Calculated properties

## Co₃AgCu₄ [Cm, No. 8], [100], [010] shear strain component = +2.25%
DFT-HSE06 results
remark: doubtful: the cells may be in different spin or electronic states, so their differences needn't come from the stated change
magnetization M: 0.74 μB per atom

## VFe [P4/mmm, No. 123]
DFT-r2SCAN results
remark: doubtful
magnetization M: 0.90 μB per atom
experiment: VFe (Pm-3m): net moment = 0.41 μB/atom (roughly)